Calculated properties

4H hexagonal Ag, (0001) slab, 11.9 Å thick film / DFT (PBE) / mean NN distance: 2.922 angstrom / film thickness measured between the outermost atomic centers: 9.649 angstrom / closest atom–atom distance: 2.922 angstrom
In6Al, (100) film, about 12 Å thick, with Cd for the outermost In / DFT (PBE) / mean NN distance: 3.083 angstrom / geometric thickness (center to center of the outermost atoms): 9.467 angstrom / nearest-neighbor distance between a substituted site and the rest of the film: 2.939 angstrom
Ge2SSe, P substitutional on S (P_S) in a sheet, -1.2% in-plane biaxial strain, 25% P doping / DFT (PBE) / geometric thickness (center to center of the outermost atoms): 2.784 angstrom / average distance from the dopant site to its 3 nearest neighbors: 2.506 angstrom / relative variation of the area per atom: 0.000 %
Ga4Se3S (P3m1), Sb substitutional on Se (Sb_Se) (site 2 of 3), 1 of 12 replaced / PBE+D3(BJ) / substitution energy: 2.14 eV
SnFe2Ge (P-6m2) / PET-OMat-S (machine-learned potential) / bulk modulus B: 98 GPa
Ti7HfSi8 (Pm), neutral H interstitial (H_i), 32-atom supercell / DFT (PBE) / electronic DOS in a window of about ±0.4 eV centered on the Fermi energy: 0.402 states/eV per atom
Ge3Sn3N8 (R-3m) / DFT (PBE) / Debye characteristic temperature from elastic data: 577.3 K
vacancy-ordered double perovskite Cs2WCl6 (Fm-3m) / PET-OMat-S (machine-learned potential) / volume: 33.1 Å³/atom [expt.: volume 29.87 Å³/atom (293 K, diffraction)]
Al2B3P5 (Cm), (010) surface, 6.8 Å film / DFT (LDA) / VBM depth below vacuum: 5.65 eV
δ-Ni2Al3, (0001) slab, 14.7 Å thick film / DFT (r2SCAN) / electronic DOS in a window of about ±0.2 eV centered on the Fermi energy: 0.239 states/eV per atom
vacancy-ordered double perovskite Rb2SnCl6 (Fm-3m), Al substituting for Sn, 1 in 4 / DFT (PBE) / total magnetization of the cell: 0.938 μ_B / largest single-site spin moment (m_max): 0.061 μ_B
FeMn (P4/mmm), (110) slab, 5.1 Å thick film / DFT (PBE) (remark: doubtful) / vacuum work function: 4.80 eV
TiSSe (P3m1) / DFT (LDA) / electronic DOS in a window of about ±0.2 eV centered on the Fermi energy: 0.278 states/eV per atom
TiKRbCl6 (F-43m) / PET-MAD-S 1.6 (machine-learned potential) (remark: doubtful: the cell and its end members may not have kept one structure) / mixing energy relative to K2TiCl6 and Rb2TiCl6 in the Fm-3m structure: 1.141 meV atom⁻¹
InGaSe2 (R3m), sheet, 2 layers / DFT (LDA) (remark: doubtful) / VBM depth below vacuum: 5.61 eV
hexagonal CdTe / DFT (r2SCAN) / enthalpy of formation: -0.56 eV per atom [expt.: CdTe (F-43m): formation enthalpy -0.4792 eV/atom]
NbTaYLaO8 (C2) / DFT (PBE) / harmonic mean of the directional hole effective masses: 1.817 mₑ
Si4Ge3C (P-43m) / optB88-vdW / electronic DOS in a window of about ±0.4 eV centered on the Fermi energy: 0.077 states/eV per atom
GaInSc2O6 (P-3m1), (10-10) slab, 8.7 Å thick film / DFT (PBEsol) / mean NN distance: 2.027 angstrom / film thickness measured between the outermost atomic centers: 7.980 angstrom / closest atom–atom distance: 1.853 angstrom
AlHf3C (Cmcm) / PET-OMAD-S (machine-learned potential) / volume: 17.0 Å³/atom
Al4Li9 (P-1), Fe substitutional on Al (Fe_Al) (site 2 of 2), 1 of 8 replaced / DFT (PBEsol) / electronic DOS in a window of about ±0.4 eV centered on the Fermi energy: 0.410 states/eV per atom / spin polarization near the Fermi level: -21.44 % / total magnetization of the cell: 2.674 μ_B / largest single-site spin moment (m_max): 2.812 μ_B
Hg2Sb2Te5 (P-3m1), neutral Te vacancy (V_Te) (next to 3 Sb), 36-atom simulation cell, with respect to the elemental phases / DFT (LDA) (remark: doubtful: it includes the strain energy of another functional's geometry) / formation energy: 1.33 eV
Ga4Mo2Sc (I4/mmm) / DFT (PBEsol) / electronic DOS in a window of about ±0.2 eV centered on the Fermi energy: 0.485 states/eV per atom
wurtzite AlAs, (10-10) slab, 13.9 Å thick film / WC / E_vac − E_CBM: 3.95 eV [expt.: AlAs (zincblende, F-43m): electron affinity 3.5 eV (298 K)]
Cd4S2TeSe (Pm) / DFT (PBE) / volume: 29.4 Å³/atom
MgGeN2 (P3m1), (11-20) slab, 8.1 Å thick film / hybrid DFT (HSE06) / VBM depth below vacuum: 5.73 eV
InScO3 (R3c), (11-20) slab, 5.4 Å thick film / DFT (PBEsol) / VBM depth below vacuum: 6.56 eV
Sn2Si3C2Ge3 (Cm), neutral antisite Ge on the Sn sublattice (Ge_Sn) (4-fold site), 30-atom simulation cell, with respect to the elemental phases / DFT (LDA) / formation energy: -0.73 eV
MgZn3O4 (P3m1), Cu substituting for Mg, 1 in 4 / hybrid DFT (HSE06) / calculated energy gap between occupied and unoccupied states: 2.774 eV / total magnetization of the cell: 1 μ_B / largest single-site spin moment (m_max): 0.780 μ_B
InGa5N6 (R3) / DFT (PBEsol) / calculated largest eigenvalue gap in the neighborhood of the Fermi level: 1.360 eV / calculated energy gap between occupied and unoccupied states: 1.360 eV
Ta3HfC4 (Pm-3m), O substitutional on C (O_C) (next to 2 Hf and 4 Ta), 1 of 16 replaced / r2SCAN+D3(BJ)-ATM (remark: doubtful) / substitution energy: -3.01 eV
CsCl-type RbBr, (110) slab, 14.4 Å thick film / PET-OMat-S+D3(BJ) (machine-learned potential) / E_surf: 0.26 J m-2